First-principles data

- Al4GaP4As (space group R3m), under an applied pressure of 4 GPa: GGA-PBEsol lowest optical phonon at the zone centre (negative if imaginary) 53.52 cm⁻¹, mean electronic relative permittivity 8.881, long-wavelength refractive index (mean over directions) 2.980, birefringence (extraordinary less ordinary index) -0.006
- Al3GaPAs3 (space group Pmm2): DFT-LDA calculated band gap 1.4 eV
- Pb4SSeTe2 (space group Pmm2): LDA (VWN) (remark: doubtful) mean electron mass 0.13 electron masses
- W2SSe3 (space group P3m1): PET-OMAD-S+D3(BJ) (machine-learned potential) volume 18 Å³ per atom
- chalcopyrite GaCuS2, relaxed from the Cc phase: r²SCAN volume 19 Å³ per atom [experiment: volume 18.75 Å³/atom (diffraction)]
- MnGa2GeTe5 (space group P3m1): rev-vdW-DF2 calculated band gap 0.0 eV
- MgBe2As2 (space group P-3m1): SCAN (remark: without LO-TO splitting) top optical phonon 478 cm⁻¹
- NaSnP (space group P63mc), +2% biaxial strain in the (10-10) plane: GGA-PBE (remark: without LO-TO splitting) top optical phonon 303 cm⁻¹
- InGaSeTe (space group P3m1), +0.75% shear strain between [0001] and [11-20]: PET-OMat-S+D3(BJ) (machine-learned potential) energy relative to the unstrained cell 0.027 meV/atom, shear stress 0.057 GPa
- TiZr6HfN8 (space group P2/m): r²SCAN calculated band gap 0.0 eV
- Ta3Mn3YGe6 (space group P6mm): GGA-PBEsol calculated band gap 0.0 eV
- WSSe, two-dimensional crystal, +0.75% equibiaxial in-plane strain: GGA-PBEsol (remark: without LO-TO splitting) top optical phonon 416 cm⁻¹
- Sc2YLaO6 (space group P-3m1), +1.5% equibiaxial strain in (0001): DFT-LDA volume 14 Å³ per atom
- Ta5P6 (space group P63/mcm), (10-10) biaxial strain, ε∥ = +2.25%, ε⊥ = 0: GGA-PBEsol mean distance to the nearest neighbour 2.509 Å, shortest distance from Ta to its first shell of neighbours 2.508 Å, longest distance from Ta to its first shell of neighbours 2.593 Å
- RuNbSr2O6 (space group C2/m): GGA-PBE net moment 0.1 μB per atom
- ZrNbPb2O6 (space group Fm-3m), +1% strain applied along the [110] axis: r2SCAN+rVV10 volume 14 Å³ per atom
- PdFeB (space group Ima2), constrained to the FeCoB lattice: GGA-PBEsol net moment 0.6 μB per atom
- ScYO3 (space group Imma): r²SCAN energy of formation -3.8 eV per atom
- KCuCrN2 (space group P-4m2), on the lattice of KCuWN2: GGA-PBE calculated band gap 0.0 eV
- Au2CuSn3 (space group P63/mmc), -1.5% biaxial strain in the (0001) plane: GGA-PBE density of states within about 0.4 eV of the Fermi level 0.335 states/eV per atom
- HfIn3N4 (space group Pm-3m): GFN1-xTB (tight binding) bulk modulus 119 GPa
- GeSi2O6 (space group C2), -0.5% equibiaxial strain in (001): rigid-ion Morse (force field) energy relative to the unstrained cell 0.160 meV/atom, mean in-plane stress, positive in tension -0.369 GPa
- GeP, two-dimensional crystal, +2.4% equibiaxial in-plane strain: PET-OMat-S (machine-learned potential) energy relative to the unstrained cell 9.587 meV/atom, mean in-plane stress, positive in tension 1.922 N/m
- Fe3Ta (space group Fm-3m): r²SCAN net moment 1.4 μB per atom
- Si5Ge3Sn2 (space group R3m), -1.2% strain applied along the [0001] axis: r²SCAN lattice constant a 4.066 Å, lattice constant c 49.17 Å, density 4.216 g/cm³, mean distance to the nearest neighbour 2.426 Å, shortest distance from Si to its first shell of neighbours 2.340 Å, longest distance from Si to its first shell of neighbours 2.568 Å
- monoclinic HfO2 (space group P21/c), -1.2% biaxial strain in the (001) plane: GGA-PBEsol (remark: doubtful) hole mass (harmonic mean over directions) 2.856 m_e
- Ru2Lu3 (space group P63/m): r²SCAN energy of formation -0.3 eV per atom
- AlCdS2F (space group P4/mmm): PET-MAD-S 1.6 (machine-learned potential) volume 16 Å³ per atom
- Ni2In3 (space group P-3m1), +0.5% biaxial strain in the (11-20) plane: DFT-LDA (remark: doubtful) energy relative to the unstrained cell 0.455 meV/atom
- Bi2Mg2O7 (space group C2/m): r²SCAN mean distance from the Bi site to its 4 nearest neighbours 2.011 Å
- Cs3ClBr2 (space group P-6m2): GGA-PBE lowest optical phonon at the zone centre (negative if imaginary) 26.74 cm⁻¹
- Ga2SrLi2 (space group I4/mmm), +3% equibiaxial strain in (001): GGA-PBE calculated band gap 0.0 eV